Sr3Bi2Al2O3 (P63) by r2SCANh → ΔH_f -2.2 eV per atom
Gd7Cu16TaO32 (No. 1) by r2SCAN+U → ΔH_f -1.9 eV per atom
Mg3Co4Al8 (No. 225) by r²SCAN → volume per atom 14 Å3/atom
AlTiNbO6 (No. 79) by r²SCAN → theoretical density 3.81 g/cm^3, decomposition energy (negative if stable) 111 meV atom⁻¹, cohesive energy E_c 6.59 eV per atom
ScNbBi2 (No. 164) by r2SCAN+rVV10 → volume per atom 26 Å3/atom
CsLa8Au2Sn2As5Te2 (R-3m) by r2SCAN+rVV10 → computed band gap 0.0 eV
Sn2Ta2O7 (No. 122) by HSE → magnetization M 0.0 μB/atom
ordered Rb0.25K0.75Te (No. 25) by HSE → computed band gap 1.1 eV
LaSI (Pmmn), (001) surface by r2SCAN+rVV10 → surface formation energy 0.1 J/m²
Heusler ScAg2In by r²SCAN → magnetization M 0.0 μB/atom
Zn2SF2 (No. 137) by r2SCAN+rVV10 → magnetization M 0.0 μB/atom
RbNbW2O9 (No. 35) by r²SCAN → ΔH_f -2.5 eV per atom
Cs12HfSiTe2F16 (No. 164) by r2SCAN+rVV10 → bulk modulus B 25 GPa
MgAgAs-type TiPtGe by r²SCAN → theoretical density 9.97 g/cm^3, decomposition energy (negative if stable) -232 meV atom⁻¹, cohesive energy E_c 5.72 eV per atom
ordered Ba0.5Sr0.5SbO3 (No. 146) by r²SCAN → volume per atom 15 Å3/atom
Pd4BeI (No. 139) by r²SCAN → magnetization M 0.0 μB/atom
CaLaAl3O7 (No. 4) by r²SCAN → ε_elec from r2SCAN 3.13
Rh7CuGe8 (No. 6), (021) surface by r²SCAN (remark: on the second side of (021), with the saddle 0.05 eV below the gas) → kinetic barrier to dissociative adsorption of H2 gas with the r2SCAN meta-GGA 0 eV
Nb2Se9 (No. 2), (01-1) surface by r2SCAN+rVV10 → surface formation energy 0.2 J/m²
Mg2Sc2Zr6C3N7 (No. 65) by r²SCAN → theoretical density 5.68 g/cm^3, decomposition energy (negative if stable) 41 meV atom⁻¹, cohesive energy E_c 6.66 eV per atom, density of states at the Fermi level 0.10 per eV per atom
SrYGa2As3 (No. 156) by r²SCAN → magnetization M 0.0 μB/atom
Mn2Fe7Si3 (No. 156) by r²SCAN → bulk modulus B 161 GPa
Sr(NO3)2 (No. 205) by r2SCAN+rVV10 → bulk modulus B 41 GPa [observed: bulk modulus 33.7 GPa (at 293 K)]
Pd2Cu (No. 164), (0001) surface, slab: large by RPBE → energy of oxygen adsorption with the revised Perdew–Burke–Ernzerhof (RPBE) functional 1.73 eV, E_ads of OH (RPBE) 1.13 eV, E_ads(O) − E_ads(OH) (RPBE) 0.60 eV
LiCdBO3 (P-6) by r²SCAN → ΔH_f -2.1 eV per atom
HfSn3O8 (Pmmm) by DD-r2SCANH with spin-orbit coupling → computed band gap 4.3 eV
ThGeS4 (No. 14) by r2SCAN+rVV10 → computed smallest direct gap 2.29 eV
Sr3Rh2O9 (No. 167) by r²SCAN → theoretical density 5.70 g/cm^3, decomposition energy (negative if stable) 17 meV atom⁻¹, cohesive energy E_c 4.75 eV per atom
AgTa2Se4 (Pmc21) by r²SCAN → magnetization M 0.0 μB/atom
Ni2Ge (No. 129), (111) surface by r²SCAN (remark: on (111), O next to Ge and Ni, H to Ni) → final-state energy for H2O dissociation onto adjacent sites (r2SCAN) -0.05 eV
RbTi2O4F (Pna21) by HSE → computed band gap 4.6 eV
Ba3GaN3 (C2/m), (11-1) surface by r²SCAN → IP 1.6 eV